When rock-salt silver chloride (on the lattice of NaCl) is calculated with DFT-PBE (remark: without LO-TO splitting), the top optical phonon is 69 cm⁻¹. In the lab, unstrained AgCl (Fm-3m) shows a highest zone-centre phonon of 105 cm⁻¹ (290 K, far-infrared reflection).

When alpha-quartz silica (P3_221) (-3% biaxial strain in the (0001) plane) is calculated with BKS (force field), the volume is 12.1 Å³ per atom. In the lab, unstrained SiO2 (P3221) shows a volume of 12.55 Å³/atom (diffraction).